hafnium tin carbide (HfSnC2) (P-4m2, no. 115) was studied in vdW-DF-cx, where its elastic constant C33 equals 192.2 GPa, its elastic constant C44 equals 50.46 GPa, its Poisson's ratio (Hill average) equals 0.345, its longitudinal speed of sound in a polycrystal equals 4.915 km/s, its transverse speed of sound in a polycrystal equals 2.392 km/s and its elastic Debye temperature equals 315.9 K. Within r2SCAN, hafnium molybdenum nitride (Hf3MoN4) (P-6m2, no. 187) is found to have an elastic constant C33 of 544.7 GPa, an elastic constant C44 of 83.16 GPa, a Poisson's ratio (Hill average) of 0.304, a longitudinal speed of sound in a polycrystal of 6.016 km/s, a transverse speed of sound in a polycrystal of 3.192 km/s and an elastic Debye temperature of 474.7 K. Zn2STe (P3m1) was studied in PBEsol, where its elastic constant C33 equals 121.8 GPa, its elastic constant C44 equals 21.74 GPa, its Poisson's ratio (Hill average) equals 0.305, its longitudinal speed of sound in a polycrystal equals 4.320 km/s, its transverse speed of sound in a polycrystal equals 2.288 km/s and its elastic Debye temperature equals 266.0 K. Within PBEsol, RuCoNiAl3 (P4mm) is found to have an elastic constant C33 of 336.2 GPa, an elastic constant C44 of 126.4 GPa, a Drude plasma energy (mean over directions) of 4.061 eV, a Drude plasma energy (in the basal plane) of 4.365 eV, a Drude plasma energy (along c) of 3.371 eV and a resistivity times mean free path, ρλ (mean over directions) of 15.47 10⁻¹⁶ Ω m². O3-NaRhO2 (R-3m, no. 166) was studied in PBEsol, where its elastic constant C33 equals 163.0 GPa, its elastic constant C44 equals 57.62 GPa, its Poisson's ratio (Hill average) equals 0.270, its longitudinal speed of sound in a polycrystal equals 6.046 km/s, its transverse speed of sound in a polycrystal equals 3.395 km/s and its elastic Debye temperature equals 510.2 K. Within PBEsol, wurtzite magnesium telluride is found to have an elastic constant C33 of 56.23 GPa, an elastic constant C44 of 9.85 GPa, a Poisson's ratio (Hill average) of 0.362, a longitudinal speed of sound in a polycrystal of 3.687 km/s, a transverse speed of sound in a polycrystal of 1.717 km/s and an elastic Debye temperature of 178.7 K. hexagonal lanthanum tribromide was studied in PBE, where its elastic constant C33 equals 52.23 GPa, its elastic constant C44 equals 20.37 GPa, its Poisson's ratio (Hill average) equals 0.284, its longitudinal speed of sound in a polycrystal equals 2.983 km/s, its transverse speed of sound in a polycrystal equals 1.639 km/s and its elastic Debye temperature equals 170.8 K. Within PBEsol, tantalum hafnium carbide (TaHf2C3) (P-3m1, no. 164) is found to have an elastic constant C33 of 534.3 GPa, an elastic constant C44 of 232.1 GPa, a Drude plasma energy (mean over directions) of 5.203 eV, a Drude plasma energy (in the basal plane) of 5.186 eV, a Drude plasma energy (along c) of 5.237 eV and a resistivity times mean free path, ρλ (mean over directions) of 13.30 10⁻¹⁶ Ω m². vanadium tungsten carbide (VWC) (I-4m2, no. 119) was studied in PBEsol, where its elastic constant C33 equals 283.7 GPa, its elastic constant C44 equals 128.7 GPa, its Drude plasma energy (mean over directions) equals 3.866 eV, its Drude plasma energy (in the basal plane) equals 4.466 eV, its Drude plasma energy (along c) equals 2.227 eV and its resistivity times mean free path, ρλ (mean over directions) equals 11.12 10⁻¹⁶ Ω m². ordered GeS0.5Te0.5 (R3m, no. 160) (+1% biaxial strain parallel to (0001)) was studied in rev-vdW-DF2, where its elastic constant C33 equals 41.28 GPa, its elastic constant C44 equals 19.11 GPa and its Poisson's ratio (Hill average) equals 0.329. Within PBEsol, ordered AlP0.5As0.5 (P-4m2, no. 115) is found to have an elastic constant C33 of 116.8 GPa, an elastic constant C44 of 55.04 GPa, a Poisson's ratio (Hill average) of 0.273, a Vickers hardness (empirical estimate) of 6.411 GPa, a longitudinal speed of sound in a polycrystal of 6.663 km/s and a transverse speed of sound in a polycrystal of 3.722 km/s. Within PBEsol, KTlO2 (R-3m) is found to have an elastic constant C33 of 127.0 GPa, an elastic constant C44 of 32.14 GPa, a Poisson's ratio (Hill average) of 0.321, a longitudinal speed of sound in a polycrystal of 4.164 km/s, a transverse speed of sound in a polycrystal of 2.139 km/s and an elastic Debye temperature of 285.9 K. sodium bismuth selenide (NaBiSe2) (R-3m, no. 166) was studied in PBEsol, where its elastic constant C33 equals 50.08 GPa, its elastic constant C44 equals 22.46 GPa, its Poisson's ratio (Hill average) equals 0.254, its longitudinal speed of sound in a polycrystal equals 3.309 km/s, its transverse speed of sound in a polycrystal equals 1.899 km/s and its elastic Debye temperature equals 210.9 K. Within PBEsol, CaIrSi3 (I4mm) is found to have an elastic constant C33 of 210.9 GPa, an elastic constant C44 of 53.19 GPa, a Poisson's ratio (Hill average) of 0.328, a longitudinal speed of sound in a polycrystal of 5.444 km/s, a transverse speed of sound in a polycrystal of 2.755 km/s and an elastic Debye temperature of 356.6 K. Experiment gives CaIrSi3 (I4mm) a Debye temperature of 314 K (noncentrosymmetric tetragonal, CeIrSi3 structure type, single crystal, calorimetric, specific heat). Mo3Ru2Al intermetallic (P4/mmm, no. 123) was studied in PBEsol, where its elastic constant C33 equals 313.5 GPa, its elastic constant C44 equals 151.8 GPa, its Drude plasma energy (mean over directions) equals 5.991 eV, its Drude plasma energy (in the basal plane) equals 6.920 eV, its Drude plasma energy (along c) equals 3.450 eV and its resistivity times mean free path, ρλ (mean over directions) equals 7.715 10⁻¹⁶ Ω m². Within PBEsol, WTaGe2Si2 (P4/mmm) is found to have an elastic constant C33 of 422.4 GPa, an elastic constant C44 of 187.0 GPa, a Drude plasma energy (mean over directions) of 3.932 eV, a Drude plasma energy (in the basal plane) of 4.431 eV, a resistivity times mean free path, ρλ (mean over directions) of 21.63 10⁻¹⁶ Ω m² and a resistivity times mean free path, ρλ (in the basal plane) of 17.29 10⁻¹⁶ Ω m². Within PBEsol, defect chalcopyrite zinc selenogallate (I-4, no. 82) is found to have an elastic constant C33 of 67.11 GPa, an elastic constant C44 of 36.36 GPa, a Poisson's ratio (Hill average) of 0.245, a longitudinal speed of sound in a polycrystal of 3.853 km/s, a transverse speed of sound in a polycrystal of 2.238 km/s and an elastic Debye temperature of 258.0 K. hexagonal titanium diboride was studied in PBE, where its elastic constant C33 equals 453.0 GPa, its elastic constant C44 equals 258.7 GPa, its Poisson's ratio (Hill average) equals 0.119, its longitudinal speed of sound in a polycrystal equals 11.52 km/s, its transverse speed of sound in a polycrystal equals 7.574 km/s and its elastic Debye temperature equals 1208 K. When it is measured, the C33 is 440 GPa (hexagonal, single crystal, 298 K), the C44 is 260 GPa (single crystal, dynamic resonance), the Poisson's ratio is 0.111 (single crystal, 300 K, rectangular parallelepiped resonance), the longitudinal speed of sound is 10930 m/s (ceramic, about 1% porous, ultrasonic), the transverse speed of sound is 7.32 km/s (ceramic, density 4.48 g/cm3) and the Debye temperature is 1024 K. Ta2WCN2 (P3m1, no. 156) was studied in r2SCAN, where its elastic constant C33 equals 882.4 GPa, its elastic constant C44 equals 259.4 GPa, its Poisson's ratio (Hill average) equals 0.215, its longitudinal speed of sound in a polycrystal equals 6.863 km/s, its transverse speed of sound in a polycrystal equals 4.135 km/s and its elastic Debye temperature equals 618.0 K. Within PBEsol, ordered Sc0.75Al0.25N (I4/mmm, no. 139) (+1% biaxial strain parallel to (001)) is found to have an elastic constant C33 of 446.7 GPa, an elastic constant C44 of 178.9 GPa, an energy relative to the unstrained cell of 2.627 meV/atom, a mean in-plane stress, positive in tension of 4.158 GPa, a Poisson's ratio (Hill average) of 0.194 and a longitudinal speed of sound in a polycrystal of 9.941 km/s. wurtzite gallium mononitride was studied in PBEsol, where its elastic constant C33 equals 383.3 GPa, its elastic constant C44 equals 92.09 GPa, its Poisson's ratio (Hill average) equals 0.259, its Vickers hardness (empirical estimate) equals 16.34 GPa, its longitudinal speed of sound in a polycrystal equals 7.374 km/s and its transverse speed of sound in a polycrystal equals 4.204 km/s. As measured, it has a C33 of 398 GPa (wurtzite), a C44 of 105 GPa (298 K), a Poisson's ratio of 0.183 (298 K), a microindentation hardness of 12 GPa (300 K), a longitudinal speed of sound of 7.799 km/s (single crystal, average of measured single-crystal elastic constants) and a transverse speed of sound of 4.444 km/s (single crystal, average of measured single-crystal elastic constants). ZrWTi2C4 (I-4m2) was studied in PBEsol, where its elastic constant C33 equals 627.3 GPa, its elastic constant C44 equals 180.7 GPa, its Poisson's ratio (Hill average) equals 0.213, its longitudinal speed of sound in a polycrystal equals 8.295 km/s, its transverse speed of sound in a polycrystal equals 5.007 km/s and its elastic Debye temperature equals 750.2 K. Within PBEsol, chalcopyrite magnesium germanium diphosphide is found to have an elastic constant C33 of 78.54 GPa, an elastic constant C44 of 44.75 GPa, a Poisson's ratio (Hill average) of 0.308, a longitudinal speed of sound in a polycrystal of 6.024 km/s, a transverse speed of sound in a polycrystal of 3.174 km/s and an elastic Debye temperature of 377.6 K. Within PBEsol, hafnium tantalum niobium carbide (HfTaNbC3) (I4mm, no. 107) is found to have an elastic constant C33 of 689.4 GPa, an elastic constant C44 of 183.3 GPa, a Poisson's ratio (Hill average) of 0.214, a longitudinal speed of sound in a polycrystal of 7.070 km/s, a transverse speed of sound in a polycrystal of 4.265 km/s and an elastic Debye temperature of 624.8 K. Within PBEsol, rhombohedral copper scandium oxide is found to have an elastic constant C33 of 395.0 GPa, an elastic constant C44 of 19.57 GPa, a Poisson's ratio (Hill average) of 0.357, a longitudinal speed of sound in a polycrystal of 6.753 km/s, a transverse speed of sound in a polycrystal of 3.182 km/s and an elastic Debye temperature of 459.0 K. Within r2SCAN, TiHfC2 (P4/mmm) is found to have an elastic constant C33 of 520.9 GPa, an elastic constant C44 of 182.5 GPa, a Poisson's ratio (Hill average) of 0.195, a longitudinal speed of sound in a polycrystal of 7.400 km/s, a transverse speed of sound in a polycrystal of 4.553 km/s and an elastic Debye temperature of 664.5 K. alpha-GeTe (R3m) (-1.2% biaxial strain in the (0001) plane) was studied in PBEsol, where its elastic constant C33 equals 56.97 GPa, its elastic constant C44 equals 47.24 GPa, its energy relative to the unstrained cell equals 2.479 meV/atom, its mean in-plane stress, positive in tension equals -1.269 GPa, its Poisson's ratio (Hill average) equals 0.194 and its longitudinal speed of sound in a polycrystal equals 3.817 km/s. Experiment gives unstrained GeTe (R3m) a Poisson's ratio of 0.27 (resonant ultrasound spectroscopy at room temperature). Experiment gives unstrained GeTe (rhombohedral, R3m) a longitudinal speed of sound of 3.384 km/s (ceramic, 300 K, ultrasonic flaw detector). matlockite-type BaFCl (at a pressure of 1.5 GPa) was studied in PBEsol, where its elastic constant C33 equals 77.26 GPa, its elastic constant C44 equals 21.28 GPa, its Poisson's ratio (Hill average) equals 0.325, its longitudinal speed of sound in a polycrystal equals 4.192 km/s, its transverse speed of sound in a polycrystal equals 2.136 km/s and its elastic Debye temperature equals 254.0 K. In experiments on BaFCl (P4/nmm) at ambient pressure, the C33 is 65.6 GPa (sound velocities) and the C44 is 20.4 GPa (sound velocities). AlBN2 (P-4m2, no. 115) (+4.5% biaxial strain parallel to (001)) was studied in PBEsol, where its elastic constant C33 equals 386.1 GPa, its elastic constant C44 equals 193.9 GPa, its energy relative to the unstrained cell equals 44.41 meV/atom, its mean in-plane stress, positive in tension equals 18.38 GPa, its Poisson's ratio (Hill average) equals 0.203 and its longitudinal speed of sound in a polycrystal equals 11.58 km/s. Within PBEsol, beta-cristobalite SiO2 (I-42d) is found to have an elastic constant C33 of 82.78 GPa, an elastic constant C44 of 21.52 GPa, a Poisson's ratio (Hill average) of 0.057, a longitudinal speed of sound in a polycrystal of 5.314 km/s, a transverse speed of sound in a polycrystal of 3.643 km/s and an elastic Debye temperature of 477.3 K. When SiO2 (P3221) is measured, the Debye temperature is 563 K (from elastic constants, acoustic-resonance spectroscopy). When SiO2 (amorphous) is measured, the Poisson's ratio is 0.17, the longitudinal speed of sound is 5968 m/s (293 K, fused silica) and the transverse speed of sound is 3764 m/s, or 3.764 km/s (293 K). WSiAs (P4/nmm, no. 129) was studied in PBE, where its elastic constant C33 equals 279.4 GPa, its elastic constant C44 equals 93.12 GPa, its Poisson's ratio (Hill average) equals 0.295, its longitudinal speed of sound in a polycrystal equals 5.228 km/s, its transverse speed of sound in a polycrystal equals 2.819 km/s and its elastic Debye temperature equals 374.2 K. Within PBEsol, titanium zirconium carbide (Ti2ZrC3) (I4/mmm, no. 139) is found to have an elastic constant C33 of 527.4 GPa, an elastic constant C44 of 158.8 GPa, a Poisson's ratio (Hill average) of 0.213, a longitudinal speed of sound in a polycrystal of 9.232 km/s, a transverse speed of sound in a polycrystal of 5.573 km/s and an elastic Debye temperature of 826.0 K.